DFT results

In the lab, unstrained FePS3 (monoclinic layered, C2/m) shows an ordered moment of 4.52 μB (single crystal, for Fe, 2 K, single-crystal neutron diffraction). According to LDA, iron phosphorus trisulfide (FePS3) (space group C2/m) (+1.5% biaxial strain in the (001) plane) has a max. atomic spin moment m_s of 3.514 Bohr magnetons.